Computed values

D03 Fe3Si, spins alternating (110) planes / MS1 / volume per atom: 10.9 Å³/atom; vs experiment: Fe3Si (Fm-3m): volume = 11.34 Å³/atom (diffraction)
Ba2BiTaO6 (C2/m), +1.5% uniaxial strain along [001] / r2SCAN / median energy of optical excitations: 7.009 eV / strain energy: 1.780 meV atom⁻¹ / σ (uniaxial, tension positive): 2.550 GPa
VNb2Cr2N5 (Imm2) / r2SCAN / electronic DOS in a window of about ±0.2 eV centered on the Fermi energy: 0.381 states/eV per atom / spin polarization P close to the Fermi level: -8.34 % / maximum site-projected spin moment: 2.669 Bohr magnetons
C15H10O2 (P-1), at 1 GPa / HSE06+D3(BJ) (remark: without LO-TO splitting) / top zone-centre optical mode: 3269 1/cm
Ta2Ni5Pd5 (Pmmm), -3% uniaxial strain along [010], other dimensions held / r2SCAN / calculated energy gap: 0.00 eV
PtCu3 (P4/nmm), +1.2% biaxial strain in the (001) plane / MEAM (force field) / volume per atom: 12.8 Å³/atom
AsS2 (Pa-3) / r²SCAN+D3(BJ) / bulk elastic modulus: 80 GPa
W4Pd (Fmmm) / PBEsol / enthalpy of formation: 0.05 eV atom⁻¹
Ga4AlBAs6 (P3m1) / vdW-DF2 / calculated energy gap: 0.00 eV
Tl2S (P-3m1) / LDA (remark: doubtful: it relaxed to a cell whose proportions differ from the given one's by over 8%) / elastic stiffness constant C44: 22.90 GPa / Voigt-Reuss-Hill Poisson ratio ν_VRH: 0.298 / v_L (polycrystal): 2.259 km s⁻¹ / shear sound speed (polycrystalline): 1.212 km s⁻¹ / θ_D from the mean sound velocity: 133.3 K
NaCd2InS4 (I-42m) / PBEsol / orientationally averaged effective hole mass (harmonic average): 0.442 m0 / arithmetic mean of the Voigt and Reuss shear moduli: 13.03 GPa / isotropic Young's modulus in the Voigt–Reuss–Hill (VRH) scheme: 35.89 GPa / elastic stiffness constant C11: 62.24 GPa / elastic stiffness constant C12: 43.59 GPa
PbSnHg2Se4 (R3m) / SG4 (remark: doubtful: it includes the strain energy of another functional's geometry) / enthalpy of formation: -0.29 eV atom⁻¹